Simulation summary

When In3O4 (Fd-3m) is calculated with DFT (PBEsol), the formation enthalpy is -1.5 eV/atom.
We ran r2SCAN+rVV10 on PbI2 (Pnnm) and found that its formation enthalpy is -0.7 eV/atom. Experiment gives PbI2 (P-3m1) a formation enthalpy of -175.5 kJ/mol (standard enthalpy quoted from a thermochemical table).
We ran r2SCAN+rVV10 on Al$_2$La$_3$Se$_7$ (No. 143) and found that its formation enthalpy is -1.8 eV/atom.
We ran DFT (r2SCAN) on Ta8Si3B12 (P-62m) and found that its formation enthalpy is -0.6 eV/atom.
When AlFe$_6$Nb$_4$Si (No. 164) is calculated with DFT (r2SCAN), the formation enthalpy is -0.3 eV/atom.
When Nb$_8$KO$_{14}$ (No. 164) is calculated with DFT (r2SCAN), the formation enthalpy is -2.6 eV/atom.
When IrZnSr$_2$O$_6$ (No. 87) is calculated with r2SCAN+rVV10, the formation enthalpy is -2.1 eV/atom.
We ran DFT (r2SCAN) on KTh$_2$P$_3$O$_{12}$ (No. 15) and found that its formation enthalpy is -3.1 eV/atom.
When Pt$_4$Na$_3$KAs$_4$S$_8$ (No. 1) is calculated with rev-vdW-DF2, the formation enthalpy is -0.7 eV/atom.
We ran r2SCAN+rVV10 on Bi$_{16}$Cu$_4$Ni$_{14}$Mg$_5$Li$_6$ (No. 166) and found that its formation enthalpy is -0.1 eV/atom.
We ran DFT (r2SCAN) on Na2Lu4Si7CP2N16 (Cm) and found that its formation enthalpy is -1.3 eV/atom.
When TiAlPN$_4$ (No. 146) is calculated with hybrid DFT (HSE06), the formation enthalpy is -1.1 eV/atom.
We ran DFT (r2SCAN) on Fe2AlB2 (Cmmm) and found that its formation enthalpy is -0.3 eV/atom.
We ran DFT (r2SCAN) on Ni$_6$Mo$_4$Ge$_2$C (No. 6) (no spin) and found that its formation enthalpy is 0.0 eV/atom.
When Sn2TeSe (Pmc21) is calculated with DFT (r2SCAN), the formation enthalpy is -0.3 eV/atom.
When AlInBa$_2$O$_5$ (No. 139) is calculated with hybrid DFT (HSE06), the formation enthalpy is -2.6 eV/atom.
We ran DFT (r2SCAN) on Pd$_2$MnLi (No. 225) and found that its formation enthalpy is -0.5 eV/atom.
When Sb3AsTe6 (P21/m) is calculated with r2SCAN+rVV10, the formation enthalpy is -0.1 eV/atom.
We ran DFT (r2SCAN) on DyCN$_2$F (No. 63) and found that its formation enthalpy is -1.9 eV/atom.
When Ti$_9$Zn$_2$Cd$_2$N$_8$ (No. 164) is calculated with DFT (r2SCAN), the formation enthalpy is -1.5 eV/atom.
When CuPd(HCO$_3$)(NO$_3$)$_3$ (No. 4) is calculated with r2SCAN+U+rVV10, the formation enthalpy is -0.6 eV/atom.
We ran DFT (r2SCAN) on Co2V2O7 (P-1) and found that its formation enthalpy is -2.1 eV/atom.
We ran DFT (r2SCAN) on Rb2Ir3O8 (R-3m) and found that its formation enthalpy is -1.1 eV/atom.
We ran hybrid DFT (HSE06) on orthorhombic Cu$_8$SiS$_6$ and found that its formation enthalpy is -0.4 eV/atom.